Simulation summary

Q: What does PBE give for alpha-alumina?
A: The calculated max. energy gap near E_F is 5.850 eV and the calculated energy separation between the highest filled and lowest empty states is 5.850 eV.
When it is measured, the band gap is 8.8 eV.